Relaxed structures from a DFT study of Ta on Al's site in MgAl2O4 (Fd-3m)

They can include metastable forms and reference structures, such as a clean host or a free molecule. Learned potentials proposed many of the starting structures, and made any amorphous part.

A periodic cell (Al23Mg12O48Ta, charge +2), relaxed in r2SCAN with forces of up to 0.15 eV/Å left:
84
Lattice="-8.0847 -4.0424 4.0424 -4.0424 4.0424 8.0847 -4.0424 8.0847 -4.0424" pbc="T T T"
Al -4.025 6.137 -1.943
O -5.915 6.164 -1.922
O -9.98 3.951 -0.098
O -4.144 6.177 -0.083
O -5.953 7.959 -0.114
Al -2.021 2.022 0.012
Al -8.06 4.043 -0.022
Al -6.061 6.062 -0.001
O -3.922 1.908 0.114
O -6.169 4.166 0.115
O -7.978 5.951 0.084
Mg -7.031 9.14 0.95
Mg -7.05 1.002 1.016
Mg -11.125 5.069 1
O -3.923 0.105 1.908
O -10.226 1.894 1.899
O -2.131 1.909 1.915
O -7.985 4.132 1.897
Al -8.098 5.985 1.945
O -6.208 5.964 1.921
Al -2.024 0.009 2.016
Al -4.04 2.022 2.022
Al -6.056 4.033 2.027
O -8.181 -0.099 2.136
Al -10.035 0.006 2.093
O -5.95 2.132 2.127
O -4.157 3.938 2.133
O -12.223 3.95 2.145
O -9.981 6.191 2.143
O -8.188 7.98 2.071
Mg -5.055 -1.002 3.009
Mg -9.083 3.015 3.042
Mg -4.991 7.03 2.991
O -8.199 -1.905 3.926
O -9.989 -0.098 3.945
O -4.158 2.133 3.93
O -5.953 3.927 3.932
O -8.193 6.112 3.928
O -10.055 7.98 3.934
Al -8.082 0 4.043
Al -6.061 2.021 4.031
Al -4.038 4.042 4.039
Al -10.181 5.988 4.027
Ta -8.082 8.086 4.041
O -6.175 0.099 4.139
Al -12.147 4.042 4.064
O -10.227 4.135 4.14
O -12.042 5.951 4.146
O -6.111 8.193 4.146
O -7.967 1.905 4.158
O -7.973 10.056 4.155
Mg -11.11 1.002 5.075
Mg -7.033 5.003 5.091
Mg -11.175 9.14 5.093
O -7.987 0.098 5.95
O -10.202 5.966 5.915
Al -6.136 -0.006 5.992
O -6.164 1.882 5.962
O -12.009 4.168 5.956
O -3.93 4.159 5.954
O -7.975 8.191 6.013
Al -8.095 2.02 6.064
Al -10.098 4.034 6.068
Al -12.124 6.065 6.062
O -9.998 2.134 6.175
O -8.193 3.926 6.172
O -14.046 6.162 6.21
O -5.959 6.203 6.165
O -12.241 7.962 6.171
Mg -5.089 3.082 7.036
Mg -9.117 -1.002 7.07
Mg -9.132 7.03 7.134
O -8.196 2.134 7.966
O -9.993 3.938 7.967
O -12.207 6.177 7.979
Al -10.103 2.022 8.085
Al -8.087 4.043 8.087
Al -14.067 6.138 8.1
O -10.217 0.105 8.202
O -12.011 1.908 8.202
O -6.172 4.159 8.196
O -10.21 1.909 9.994
Al -10.11 0.009 10.101
Al -12.114 2.022 10.104

A periodic cell (Al23Mg12O48Ta, atomic moments summing to 1.5 μB), relaxed in r2SCAN with forces of up to 0.30 eV/Å left:
84
Lattice="-8.0847 -4.0424 4.0424 -4.0424 4.0424 8.0847 -4.0424 8.0847 -4.0424" pbc="T T T"
Al -3.995 6.15 -1.955
O -5.934 6.181 -1.917
O -9.939 3.979 -0.127
O -4.164 6.202 -0.063
O -5.983 7.969 -0.097
Al -2.023 2.023 -0.002
Al -8.04 4.042 -0.041
Al -6.061 6.064 0
O -3.929 1.909 0.107
O -6.14 4.158 0.097
O -7.958 5.925 0.062
Mg -7.068 1.017 1.01
Mg -11.156 5.004 0.967
Mg -7.074 9.11 1.009
O -3.933 0.109 1.91
O -2.138 1.912 1.911
O -7.957 4.106 1.858
O -6.189 5.946 1.917
Al -2.026 0.004 2.029
O -10.152 1.955 1.973
Al -4.04 2.021 2.021
Al -6.054 4.039 2.013
Al -8.128 5.977 1.955
O -8.238 7.867 1.962
O -8.168 -0.104 2.149
Al -10.046 0.055 2.079
O -5.942 2.131 2.131
O -4.148 3.933 2.132
O -10.056 6.13 2.069
O -12.251 3.979 2.184
Mg -5.051 -1.015 3.027
Mg -5.049 7.061 3.034
Mg -9.051 3.08 3.074
O -8.301 5.931 3.822
O -8.206 -1.92 3.919
O -4.152 2.134 3.934
O -5.951 3.929 3.934
O -10.161 7.868 3.886
O -9.976 -0.104 3.957
Al -8.083 0 4.042
Al -6.058 2.019 4.044
Al -4.041 4.043 4.043
Al -10.169 5.978 3.996
Ta -8.083 8.086 4.042
O -6.19 0.104 4.127
Al -12.167 4.042 4.083
O -7.96 1.919 4.165
O -10.268 4.106 4.169
O -12.061 5.924 4.167
O -6.005 8.301 4.198
O -7.864 10.24 4.263
Mg -7.077 5.055 5.047
Mg -11.114 1.015 5.057
Mg -11.117 9.108 5.05
O -7.998 0.104 5.935
O -10.208 5.944 5.934
Al -6.12 -0.055 6.005
O -6.16 1.877 5.965
O -12.026 4.158 5.982
O -3.933 4.156 5.953
Al -8.081 2.019 6.067
Al -10.11 4.037 6.072
Al -12.125 6.064 6.063
O -12.224 7.969 6.144
O -7.928 8.302 6.122
O -9.994 2.129 6.182
O -8.19 3.929 6.174
O -14.042 6.183 6.193
O -5.963 6.208 6.161
Mg -9.097 -1.017 7.074
Mg -5.046 3.029 7.079
Mg -9.091 7.059 7.075
O -8.19 2.132 7.972
O -9.992 3.934 7.978
O -12.189 6.203 7.96
Al -10.104 2.021 8.084
Al -8.082 4.042 8.084
Al -14.081 6.149 8.13
O -10.215 0.108 8.191
O -12.018 1.91 8.197
O -6.172 4.156 8.192
O -10.214 1.913 9.987
Al -10.097 0.006 10.097
Al -12.126 2.023 10.102

A periodic cell (Al23Mg12O48Ta, charge -2, atomic moments summing to 1.4 μB), relaxed in r2SCAN with forces of up to 0.12 eV/Å left:
84
Lattice="-8.0847 -4.0424 4.0424 -4.0424 4.0424 8.0847 -4.0424 8.0847 -4.0424" pbc="T T T"
Al -3.954 6.155 -1.953
O -5.939 6.177 -1.932
O -3.738 4.361 -1.824
O -9.937 3.973 -0.16
Al -8.012 4.024 -0.098
O -4.195 6.223 -0.055
O -6.03 7.963 -0.107
Al -1.989 2.027 0.02
O -6.107 4.122 0.016
O -7.96 5.899 0.008
Al -6.061 6.033 -0.036
O -3.917 1.923 0.105
Mg -7.097 1.035 0.998
Mg -11.164 4.945 0.961
Mg -7.116 9.073 1.057
O -7.926 4.076 1.768
O -6.187 5.905 1.841
O -3.947 0.118 1.903
O -2.14 1.912 1.922
Al -8.156 5.964 1.902
O -8.291 7.822 1.939
Al -2.042 -0.008 2.032
Al -4.042 2.031 2.014
O -10.108 2.093 2.015
Al -6.049 4.035 1.969
O -10.122 6.113 2.002
Al -10.005 0.087 2.121
O -5.938 2.135 2.127
O -4.14 3.938 2.126
O -8.111 -0.093 2.207
O -12.284 3.975 2.189
Mg -5.061 -1.002 3.035
Mg -9.004 3.217 3.12
Mg -5.216 7.051 3.118
O -8.441 5.724 3.681
O -10.185 7.823 3.833
O -4.151 2.146 3.94
O -5.962 3.962 3.929
O -8.156 -1.914 3.968
O -9.917 -0.094 4.014
Al -4.06 4.065 4.045
Al -10.221 5.965 3.97
Al -8.052 0.014 4.073
O -6.18 0.142 4.134
Al -6.06 2.055 4.056
Al -12.222 4.026 4.112
Ta -7.988 7.873 4.141
O -7.952 1.959 4.173
O -10.356 4.076 4.198
O -12.116 5.9 4.164
O -7.862 10.161 4.265
Mg -11.127 1.034 5.027
Mg -7.102 5.258 5.027
Mg -11.067 9.073 5.01
O -7.99 0.141 5.945
O -10.286 5.904 5.939
Al -6.094 -0.065 6.03
O -6.151 1.902 5.974
O -12.108 4.123 6.017
O -3.916 4.146 5.961
Al -8.069 2.054 6.066
Al -10.156 4.034 6.076
Al -12.162 6.032 6.063
O -12.232 7.962 6.095
O -9.998 2.134 6.187
O -8.196 3.96 6.163
O -14.058 6.176 6.186
O -5.858 6.172 6.266
Mg -9.004 7.051 6.904
Mg -9.09 -1.002 7.063
Mg -5.022 3.01 7.103
O -12.181 6.221 7.93
O -8.184 2.145 7.975
O -9.999 3.938 7.985
Al -10.111 2.03 8.083
Al -8.08 4.065 8.065
O -10.222 0.118 8.178
O -12.02 1.922 8.208
O -6.163 4.146 8.209
Al -14.079 6.153 8.17
O -13.953 4.356 8.385
O -10.203 1.911 9.985
Al -10.093 -0.009 10.083
Al -12.104 2.027 10.136

A periodic cell (Al23Mg12O48Ta, charge -1, atomic moments summing to 2.1 μB), relaxed in r2SCAN with forces of up to 0.20 eV/Å left:
84
Lattice="-8.0847 -4.0424 4.0424 -4.0424 4.0424 8.0847 -4.0424 8.0847 -4.0424" pbc="T T T"
Al -3.979 6.135 -1.953
O -5.936 6.174 -1.922
O -9.943 3.967 -0.145
Al -8.033 4.037 -0.065
O -4.18 6.217 -0.052
O -6.005 7.968 -0.103
Al -2.01 2.026 0.004
O -7.961 5.913 0.037
Al -6.063 6.055 -0.013
O -3.927 1.917 0.101
O -6.128 4.149 0.069
Mg -7.085 1.024 1.007
Mg -11.163 4.967 0.963
Mg -7.102 9.083 1.04
O -7.944 4.101 1.82
O -3.941 0.113 1.905
O -2.14 1.911 1.913
O -6.192 5.936 1.891
Al -8.146 5.985 1.931
O -8.296 7.852 1.933
Al -2.034 -0.004 2.029
O -10.133 2.032 1.992
Al -4.042 2.026 2.017
Al -6.054 4.042 1.994
O -10.086 6.1 2.039
Al -10.018 0.087 2.107
O -5.942 2.135 2.129
O -4.145 3.938 2.128
O -8.133 -0.102 2.187
O -12.27 3.967 2.182
Mg -5.058 -1.01 3.032
Mg -9.032 3.144 3.093
Mg -5.119 7.077 3.067
O -8.356 5.843 3.769
O -10.193 7.852 3.829
O -8.189 -1.929 3.935
O -4.151 2.139 3.937
O -5.955 3.947 3.931
O -9.937 -0.102 3.992
Al -6.059 2.033 4.049
Al -4.048 4.052 4.041
Al -10.194 5.985 3.978
Al -8.066 0.004 4.059
O -6.192 0.122 4.127
Al -12.19 4.037 4.092
Ta -8.031 7.972 4.094
O -7.956 1.943 4.168
O -10.305 4.101 4.181
O -12.088 5.913 4.164
O -5.899 8.343 4.304
O -7.871 10.166 4.255
Mg -11.118 1.024 5.04
Mg -7.084 5.117 5.041
Mg -11.085 9.083 5.023
O -7.998 0.121 5.933
O -10.234 5.936 5.933
Al -6.108 -0.062 6.017
O -6.159 1.895 5.966
O -12.056 4.149 5.997
O -3.929 4.15 5.955
Al -8.076 2.033 6.066
Al -10.131 4.042 6.071
Al -12.138 6.055 6.061
O -12.228 7.968 6.12
O -9.996 2.135 6.183
O -8.194 3.947 6.17
O -14.047 6.174 6.189
O -5.928 6.197 6.197
O -7.82 8.343 6.226
Mg -9.058 7.078 7.006
Mg -9.092 -1.01 7.067
Mg -5.033 3.016 7.091
O -12.177 6.217 7.945
O -8.188 2.139 7.973
O -9.997 3.937 7.98
Al -10.108 2.026 8.083
Al -8.083 4.052 8.077
Al -14.078 6.134 8.146
O -10.219 0.113 8.183
O -12.024 1.917 8.198
O -6.17 4.15 8.196
O -10.211 1.911 9.985
Al -10.096 -0.004 10.091
Al -12.12 2.026 10.114

A periodic cell (Al23Mg12O48Ta, charge +1, atomic moments summing to 0.8 μB), relaxed in r2SCAN with forces of up to 0.22 eV/Å left:
84
Lattice="-8.0847 -4.0424 4.0424 -4.0424 4.0424 8.0847 -4.0424 8.0847 -4.0424" pbc="T T T"
Al -4.013 6.138 -1.944
O -5.931 6.178 -1.91
O -9.972 3.964 -0.114
O -4.151 6.198 -0.066
O -5.963 7.971 -0.103
Al -2.021 2.02 0.01
Al -8.057 4.039 -0.028
Al -6.061 6.064 0
O -3.925 1.908 0.113
O -6.16 4.156 0.103
O -7.971 5.929 0.066
Mg -7.062 1.009 1.013
Mg -11.143 5.042 0.99
Mg -7.065 9.117 0.981
O -3.928 0.107 1.911
O -10.177 1.924 1.923
O -2.132 1.912 1.916
O -7.973 4.121 1.874
O -6.192 5.949 1.91
Al -8.111 5.99 1.944
Al -2.024 0.008 2.026
Al -4.04 2.021 2.021
Al -6.057 4.034 2.016
O -8.226 7.895 1.979
O -8.184 -0.101 2.137
Al -10.052 0.031 2.104
O -5.948 2.131 2.126
O -4.153 3.936 2.132
O -10.031 6.16 2.119
O -12.235 3.964 2.168
Mg -5.052 -1.012 3.015
Mg -5.013 7.04 2.998
Mg -9.065 3.043 3.052
O -8.202 -1.912 3.92
O -4.156 2.134 3.929
O -5.953 3.928 3.931
O -8.228 6.021 3.852
O -10.071 7.958 3.921
O -9.979 -0.101 3.964
Al -8.082 0 4.042
Al -6.06 2.022 4.032
Al -4.041 4.042 4.038
Al -10.162 5.978 4.013
Ta -8.083 8.084 4.041
O -6.187 0.101 4.121
Al -12.151 4.046 4.07
O -7.963 1.912 4.164
O -10.235 4.121 4.156
O -12.039 5.947 4.159
O -6.095 8.212 4.163
O -7.938 10.148 4.233
Mg -11.114 1.011 5.069
Mg -7.057 5.025 5.068
Mg -11.153 9.13 5.087
O -7.981 0.102 5.946
O -10.195 5.958 5.923
Al -6.113 -0.031 5.981
O -6.152 1.878 5.959
O -12.014 4.167 5.968
O -3.936 4.159 5.951
Al -8.083 2.017 6.069
Al -10.099 4.035 6.071
Al -12.125 6.064 6.063
O -7.939 8.275 6.105
O -9.993 2.131 6.18
O -8.187 3.925 6.176
O -14.055 6.17 6.203
O -5.971 6.207 6.168
O -12.236 7.96 6.159
Mg -9.103 -1.009 7.072
Mg -5.066 3.06 7.059
Mg -9.1 7.053 7.103
O -8.192 2.132 7.973
O -9.991 3.937 7.974
O -12.211 6.181 7.967
Al -10.104 2.021 8.084
Al -8.082 4.043 8.089
Al -14.087 6.149 8.114
O -10.217 0.106 8.195
O -12.016 1.911 8.196
O -6.17 4.157 8.196
O -10.215 1.912 9.989
Al -10.109 0.008 10.098
Al -12.125 2.025 10.101

A periodic cell (Al23Mg12O48Ta, charge -2, atomic moments summing to 1.4 μB), relaxed in r2SCAN with forces of up to 0.24 eV/Å left:
84
Lattice="-8.0847 -4.0424 4.0424 -4.0424 4.0424 8.0847 -4.0424 8.0847 -4.0424" pbc="T T T"
Al -6.079 8.086 -1.99
O -5.936 6.203 -1.889
Al -3.957 6.163 -1.921
O -3.758 4.344 -1.849
O -9.895 3.995 -0.157
Al -8.002 4.043 -0.081
O -6.021 7.982 -0.064
Al -2.011 2.014 -0.003
O -7.943 5.9 0.025
Al -6.061 6.064 0
O -4.179 6.227 -0.024
O -3.927 1.913 0.095
O -6.102 4.145 0.065
Mg -11.191 4.908 0.935
Mg -7.08 1.019 1.009
Mg -7.13 9.076 1.13
O -7.925 4.091 1.813
O -8.366 7.782 1.846
O -3.943 0.114 1.907
O -2.143 1.909 1.913
O -6.187 5.924 1.89
Al -8.167 5.964 1.922
O -10.091 2.049 2.033
Al -4.04 2.021 2.021
Al -6.044 4.042 1.99
O -10.117 6.035 2.009
Al -10.025 0.1 2.1
O -5.937 2.133 2.129
O -4.137 3.928 2.136
O -8.136 -0.114 2.177
O -12.283 3.995 2.231
Mg -5.05 -1.02 3.04
Mg -9.018 3.175 3.107
Mg -5.169 7.094 3.089
O -8.377 5.85 3.748
O -10.279 7.783 3.76
O -8.195 -1.94 3.93
O -4.154 2.129 3.947
O -5.961 3.947 3.929
O -9.947 -0.114 3.989
Al -8.083 0 4.041
Al -6.069 2.028 4.044
Al -10.203 5.965 3.959
Ta -8.085 8.087 4.039
O -6.219 0.114 4.095
Al -12.205 4.043 4.124
Al -4.051 4.042 4.052
O -7.971 1.94 4.154
O -10.311 4.091 4.2
O -12.1 5.901 4.182
O -7.786 10.323 4.339
Mg -11.115 1.02 5.045
Mg -7.102 5.153 5.022
Mg -10.996 9.076 4.995
O -8.03 0.114 5.906
O -6.194 1.893 5.931
O -10.234 5.925 5.938
Al -6.141 -0.101 5.984
O -12.06 4.145 6.023
O -3.927 4.137 5.963
Al -14.114 8.085 6.047
Al -8.08 2.028 6.055
Al -10.135 4.043 6.08
Al -12.124 6.064 6.063
O -12.189 7.982 6.104
O -9.996 2.134 6.187
O -8.196 3.947 6.164
O -14.014 6.203 6.188
O -5.93 6.192 6.194
Mg -9.035 7.095 6.956
Mg -9.085 -1.019 7.075
Mg -5.02 2.929 7.104
O -12.149 6.226 7.945
O -8.178 2.13 7.971
O -9.989 3.928 7.987
Al -10.104 2.021 8.084
Al -8.072 4.042 8.075
O -10.219 0.114 8.182
O -12.03 1.913 8.198
O -6.161 4.137 8.197
Al -14.046 6.163 8.168
O -13.974 4.344 8.366
O -10.212 1.909 9.981
Al -12.128 2.014 10.113

A periodic cell (Al51Mg26O104Ta, charge +2), relaxed in r2SCAN:
182
Lattice="12.1271 4.0424 0 4.0424 0 12.1271 0 -12.1271 4.0424" pbc="T T T"
Mg 9.104 1.002 1.004
O 1.907 -2.135 1.91
O 9.996 -2.127 1.913
O 4.14 0.087 1.903
O 12.234 0.112 1.919
Al 2.021 -4.039 2.024
Al 8.085 -2.018 2.019
Al 6.068 -0.017 2.017
Al 12.123 2.023 2.023
O 3.932 -4.15 2.133
O 6.174 -1.915 2.128
O 7.972 -0.101 2.13
O 10.209 2.131 2.13
Mg 7.082 -5.044 3.022
Mg 3.031 -1.041 3.031
Mg 11.114 -1.009 3.037
O 6.177 -8.209 3.933
O 3.925 -5.95 3.933
O 12.013 -5.95 3.932
O 2.132 -4.154 3.944
O 10.204 -4.153 3.927
O 7.974 -1.912 3.929
O 6.176 -0.114 3.923
O 12.009 2.126 3.932
Al 8.091 -8.089 4.036
Al 2.017 -6.057 4.028
Al 10.099 -6.065 4.035
Al 4.045 -4.037 4.037
Al 12.098 -4.04 4.017
Al 6.069 -2.029 4.039
Al 8.091 -0.01 4.043
Al 10.105 2.011 4.041
O 4.141 -10.226 4.133
O 1.9 -7.986 4.129
O 1.9 0.087 4.141
O 9.995 -7.972 4.15
O 8.182 -6.174 4.153
O 5.958 -3.942 4.157
O 4.16 -2.133 4.156
O 12.24 -2.134 4.153
O 9.994 0.107 4.156
O 8.194 1.906 4.164
Mg 0.997 -11.13 5.038
Mg 5.102 -7.028 4.991
Mg 13.13 1.014 5.047
Mg 9.091 -3.029 5.05
Mg 5.099 0.949 5.099
O 8.194 -7.967 5.949
O 9.992 -6.176 5.947
O 12.215 -3.943 5.942
Al 4.028 -10.193 5.979
O 5.917 -10.21 5.963
Al 1.935 -8.099 5.977
O 1.919 -6.21 5.961
O 4.164 -3.931 5.953
O 5.956 -2.124 5.954
O 8.186 0.113 5.955
O 10 1.91 5.955
O 3.933 -8.193 6.112
Al 10.108 -8.088 6.057
Al 8.098 -6.059 6.055
Al 6.071 -4.024 6.059
Al 4.043 -2.021 6.064
Al 12.109 -2.015 6.057
Al 10.106 0 6.064
Al 8.103 2.014 6.07
Al 14.141 4.024 6.068
O 2.141 -9.986 6.184
O 12.016 -8.193 6.178
O 6.166 -5.96 6.211
O 7.974 -4.154 6.176
O 2.129 -1.919 6.173
O 10.212 -1.911 6.171
O 3.921 -0.112 6.174
O 12.026 -0.114 6.171
Mg 7.137 -9.144 7.028
Mg 2.986 -4.991 7.029
Mg 11.091 -5.055 7.07
Mg 7.083 -1.015 7.08
O 3.933 -10.058 7.975
O 2.069 -8.194 7.974
O 10.206 -8.203 7.972
O 7.999 -5.943 7.985
O 6.185 -4.13 7.987
O 3.926 -1.91 7.972
O 12.018 -1.906 7.963
O 10.218 -0.107 7.97
Al 1.935 -10.192 8.07
Ta 4.043 -8.085 8.084
Al 12.1 -8.11 8.088
Al 6.151 -5.978 8.1
Al 8.112 -4.018 8.082
Al 10.107 -2.012 8.086
Al 4.04 -0.006 8.09
Al 12.122 0.009 8.083
Al 14.143 2.029 8.088
O 6.017 -7.976 8.194
O 12.214 -6.184 8.184
O 4.152 -6.112 8.194
O 10.006 -3.925 8.198
O 8.202 -2.127 8.195
O 5.953 0.112 8.184
O 14.037 0.113 8.204
O 12.238 1.912 8.198
Mg 9.12 -7.073 9.1
Mg 5.055 -3.002 9.097
Mg 13.076 -2.984 9.141
Mg 9.098 1.009 9.09
O 12.238 -7.973 9.993
O 5.945 -6.185 9.986
O 14.046 -6.168 9.959
O 8.196 -3.934 9.991
O 10.004 -2.131 9.996
O 4.153 0.107 9.995
O 12.241 0.101 9.997
O 14.038 1.915 9.999
O 4.152 -7.977 10.058
Al 12.113 -6.068 10.114
Al 10.104 -4.04 10.112
Al 8.089 -2.022 10.104
Al 6.064 -0.004 10.103
Al 14.145 0.017 10.109
Al 12.127 2.017 10.108
O 6.166 -9.96 10.209
O 7.996 -8.185 10.228
Al 6.148 -8.072 10.193
Al 4.057 -5.978 10.19
O 10.219 -5.951 10.222
O 12.018 -4.161 10.219
O 3.946 -4.13 10.224
O 6.179 -1.907 10.217
O 14.296 -1.918 10.206
O 7.978 -0.113 10.208
O 10.217 2.126 10.214
Mg 11.121 -9.098 11.119
Mg 7.088 -5.039 11.132
Mg 11.109 -1.003 11.122
Mg 15.158 3.035 11.118
Mg 2.984 -9.141 11.178
O 7.972 -9.994 12.016
O 6.184 -8.184 12.041
O 14.255 -8.185 12.012
O 12.029 -5.953 12.016
O 3.945 -5.944 12.037
O 10.217 -4.155 12.019
O 7.977 -1.919 12.012
O 6.179 -0.11 12.017
O 14.264 -0.114 12.011
O 12.014 2.125 12.026
Al 6.068 -10.113 12.142
Al 10.113 -6.062 12.134
Al 12.12 -4.039 12.132
Al 6.064 -2.021 12.127
Al 14.144 -2.014 12.142
Al 8.088 -0.026 12.102
Al 10.111 2.014 12.112
O 4.16 -10.22 12.237
Al 8.113 -8.087 12.152
O 10.008 -7.975 12.242
O 8.198 -6.177 12.238
Al 4.04 -4.017 12.152
O 5.949 -3.933 12.238
O 14.035 -3.92 12.236
O 4.151 -2.123 12.242
O 12.241 -2.125 12.227
O 9.991 0.114 12.243
Mg 13.13 -7.083 13.147
Mg 9.097 -3.036 13.137
Mg 5.053 -7.071 13.163
O 5.95 -10.22 14.036
O 8.204 -7.972 14.045
O 10 -6.175 14.045
O 12.236 -3.925 14.033
Al 10.116 -8.087 14.148
Al 8.09 -6.057 14.146
Al 14.138 -4.041 14.148
Al 4.037 -10.113 14.151
O 3.923 -8.197 14.251
O 12.018 -8.202 14.263
O 14.254 -5.953 14.251
O 6.177 -5.949 14.261
Mg 7.074 -9.099 15.134

A periodic cell (Al51Mg26O104Ta, atomic moments summing to 1.5 μB), relaxed in r2SCAN with forces of up to 0.14 eV/Å left:
182
Lattice="12.1271 4.0424 0 4.0424 0 12.1271 0 -12.1271 4.0424" pbc="T T T"
Mg 9.083 1.011 1.014
O 1.909 -2.125 1.92
O 9.993 -2.129 1.914
O 4.15 0.048 1.858
O 12.235 0.123 1.931
Al 2.024 -4.033 2.033
Al 8.086 -2.02 2.022
Al 6.063 -0.012 2.014
Al 12.119 2.024 2.033
O 3.938 -4.147 2.138
O 6.179 -1.917 2.133
O 7.971 -0.11 2.135
O 10.199 2.126 2.134
Mg 7.08 -5.044 3.034
Mg 3.033 -1.011 3.036
Mg 11.109 -1.004 3.033
O 6.171 -8.201 3.939
O 3.931 -5.952 3.939
O 11.997 -5.958 3.91
O 2.134 -4.153 3.942
O 10.201 -4.153 3.915
O 7.972 -1.911 3.934
O 6.166 -0.111 3.931
O 11.991 2.115 3.94
Al 8.081 -8.089 4.044
Al 2.019 -6.065 4.038
Al 10.094 -6.068 4.032
Al 4.045 -4.04 4.05
Al 12.101 -4.04 4.013
Al 6.062 -2.02 4.043
Al 8.075 -0.004 4.047
Al 10.088 2.011 4.043
O 4.151 -10.263 4.106
O 1.878 -7.979 4.112
O 9.991 -7.98 4.149
O 8.187 -6.177 4.15
O 12.234 -2.124 4.146
O 5.955 -3.93 4.154
O 4.152 -2.131 4.155
O 1.854 0.049 4.154
O 9.984 0.106 4.155
O 8.182 1.907 4.16
Mg 0.957 -11.169 5.004
Mg 5.061 -7.063 5.048
Mg 9.105 -3.022 5.044
Mg 5.045 1.018 5.048
Mg 13.136 1.012 5.051
O 9.995 -6.178 5.944
O 12.2 -3.936 5.916
Al 3.988 -10.197 5.995
O 5.93 -10.23 5.951
O 3.886 -8.3 6.009
Al 1.955 -8.141 5.996
O 8.185 -7.974 5.953
O 1.917 -6.209 5.954
O 4.157 -3.932 5.959
O 5.954 -2.123 5.951
O 8.188 0.111 5.958
O 9.99 1.905 5.957
O 2.059 -10.044 6.102
Al 10.091 -8.091 6.064
Al 8.09 -6.056 6.061
Al 6.074 -4.029 6.063
Al 4.042 -2.021 6.064
Al 12.127 -2.021 6.056
Al 10.106 0 6.064
Al 14.138 4.028 6.064
O 11.992 -8.208 6.18
O 6.177 -5.939 6.195
O 7.988 -4.144 6.156
O 2.13 -1.92 6.176
O 10.221 -1.905 6.17
O 3.928 -0.111 6.169
O 12.024 -0.111 6.169
Mg 7.077 -9.108 7.069
Mg 3.04 -5.061 7.079
Mg 11.116 -5.063 7.068
Mg 7.076 -1.012 7.076
O 3.819 -10.233 7.863
O 1.968 -8.3 7.927
Al 1.951 -10.196 8.032
O 10.187 -8.209 7.979
O 8.023 -5.908 7.972
O 6.231 -4.091 7.974
O 3.932 -1.912 7.972
O 12.03 -1.907 7.968
O 10.228 -0.105 7.972
Ta 4.042 -8.086 8.084
Al 12.087 -8.115 8.1
Al 6.134 -5.973 8.138
Al 8.125 -4.012 8.069
Al 10.124 -2.011 8.084
Al 4.04 -0.002 8.078
Al 12.137 0.003 8.08
Al 14.149 2.02 8.084
O 6.116 -7.869 8.243
O 12.189 -6.219 8.197
O 10.024 -3.918 8.19
O 8.22 -2.115 8.187
O 5.951 0.111 8.186
O 14.046 0.111 8.196
O 12.24 1.911 8.194
O 4.267 -5.936 8.307
Mg 9.095 -7.065 9.102
Mg 5.052 -3.031 9.091
Mg 13.135 -3.02 9.101
Mg 9.103 1.004 9.095
O 12.223 -7.983 10.013
O 14.034 -6.188 9.974
O 8.219 -3.919 9.989
O 10.013 -2.125 9.992
O 4.147 0.104 9.989
O 12.241 0.11 9.992
O 14.033 1.917 9.995
Al 8.084 -10.106 10.114
O 6.025 -6.126 10.067
Al 12.121 -6.071 10.108
Al 10.12 -4.036 10.105
Al 8.092 -2.024 10.094
Al 6.061 -0.01 10.094
Al 14.149 0.012 10.113
Al 12.126 2.02 10.105
O 6.167 -9.961 10.216
Al 6.129 -8.028 10.174
O 4.199 -7.869 10.16
Al 4.096 -5.972 10.175
O 10.217 -5.949 10.225
O 12.026 -4.154 10.216
O 6.176 -1.917 10.207
O 14.282 -1.897 10.219
O 7.977 -0.123 10.196
O 10.219 2.129 10.213
O 8.011 -8.191 10.253
O 3.934 -4.09 10.269
Mg 3.023 -9.106 11.121
Mg 11.107 -9.105 11.125
Mg 11.129 -1.011 11.113
Mg 15.154 3.028 11.112
Mg 7.127 -5.001 11.166
O 7.977 -10.003 12.025
O 14.256 -8.197 12.015
O 12.024 -5.95 12.02
O 10.221 -4.147 12.02
O 7.98 -1.932 12
O 6.172 -0.127 11.997
O 14.245 -0.1 12.026
O 12.014 2.128 12.018
Al 6.065 -10.105 12.132
O 6.206 -8.19 12.059
Al 10.117 -6.06 12.137
O 3.934 -5.906 12.064
Al 12.13 -4.038 12.125
Al 6.064 -2.021 12.127
Al 14.15 -2.011 12.133
Al 8.094 -0.033 12.093
Al 10.104 2.01 12.121
O 4.153 -10.218 12.231
Al 8.109 -8.087 12.157
Al 4.033 -4.009 12.161
O 14.04 -3.926 12.23
O 12.24 -2.129 12.236
O 10.009 0.1 12.228
O 10.009 -7.974 12.254
O 8.214 -6.169 12.26
O 5.955 -3.916 12.258
O 4.148 -2.11 12.254
Mg 5.055 -7.064 13.143
Mg 13.132 -7.083 13.135
Mg 9.101 -3.028 13.143
O 5.948 -10.224 14.036
O 12.236 -3.93 14.033
Al 4.034 -10.111 14.137
O 8.205 -7.974 14.058
O 10.006 -6.172 14.051
Al 14.141 -4.043 14.136
O 3.922 -8.195 14.239
Al 10.112 -8.084 14.16
Al 8.093 -6.059 14.16
O 14.248 -5.956 14.245
O 12.018 -8.197 14.263
O 6.179 -5.945 14.261
Mg 7.071 -9.106 15.155
